Simulation summary

[rev-vdW-DF2] AlAs (#194): mean atomic volume = 27 Å3/atom; vs experiment: AlAs (F-43m): volume 22.67 Å³/atom (diffraction)
[PBE] Pb2FeTeO6 (Fm-3m): net magnetization = 0.4 Bohr magnetons per atom